formula & symmetry & case & measured & functional & remark & VBM depth below vacuum [eV] \\
\hline
wurtzite LiBr & - & (10-10) face, 10.7 Å film & - & HSE06 & - & 7.9 \\
Pb₂CdSnTe₄ & R3m & (11-20) face, 6.7 Å film & - & r2SCAN & - & 4.8 \\
MgZrN2 & Pnma & (001) surface, 11.1 Å film & - & r2SCAN+D3(BJ)-ATM & - & 3.7 \\
CaO₂ & Immm & (001) face, 6.8 Å film & - & PBEsol & - & 3.7 \\
InGa2P2Sb & Imm2 & (010) surface, 4.1 Å film & - & r2SCAN+rVV10 & - & 4.4 \\
RaFAt & P4/nmm & (100) face, 9.6 Å film & - & r2SCAN & - & 5.0 \\
In₈TeS₂Se₅ & Pm & 2D sheet, 2 layers & - & LDA & doubtful & 5.6 \\
tungstenite (WS₂) & P6₃/mmc & 2D sheet, 1 layer & WS2 (R3m): ionisation energy = 5.74 eV (film, 1 layer) & rev-vdW-DF2 & - & 5.9 \\
Hg₂Zn₃S₄Se & Cm & (010) face, 7.9 Å film & - & r2SCAN+D4 & - & 6.1 \\
CdAl4As4Se & R3m & (11-20) surface, 6.1 Å film & - & HSE06 & - & 5.8 \\
AgCuIn2S4 & I-42m & (100) surface, 5.6 Å film & - & r2SCAN & - & 6.0 \\
RbScS₂ & - & (11-20)-oriented slab, about 10 Å thick, with Na for the outermost Rb & - & PBEsol & - & 4.8 \\
BeZnS₂ & Pmc2₁ & (010) face, 12.5 Å film & - & HSEsol & - & 6.7 \\
cubic CeO₂ & - & (111) face, 12.5 Å film & CeO2 (Fm-3m): ionisation energy = 7.7 eV (film, (111) face, photoelectron spectroscopy) & TASK & - & 6.4 \\
SbSeO & C2 & 2D sheet, 4 layers & - & PBEsol & - & 4.7 \\
K₂NiF₆ & Fm-3m & (111) face, 14.0 Å film & - & LDA & - & 7.5 \\
Cs₅AuBr₄ & I4/mmm & (110) face, 14.4 Å film & - & AM05 & - & 4.4 \\
Cu₂SnBr₆ & R-3 & 2D sheet, 1 layer & - & HISS & - & 7.2 \\
Zn₂AlNO₂ & Cmc2₁ & (100) face, 9.5 Å film & - & PBEsol & - & 5.8 \\
SrTa2O6 & - & (010) film, about 8 Å thick (on the ordered crystal's own axes), with Sb for the outermost Ta & - & LDA & - & 6.9 \\
Pb₄SnTe₅ & Immm & (100) face, 9.1 Å film & - & HSE03 & - & 4.8 \\
Cs₅H₄Br & C2/m & (010) face, 9.1 Å film & - & r2SCAN+D3(BJ) & - & 3.3 \\
Mg₂CdZnSe₄ & I-42m & (100) face, 5.9 Å film & - & WC & - & 5.9 \\
InGeTe & R-3m & 2D sheet, 2 layers & - & TASK & - & 5.0 \\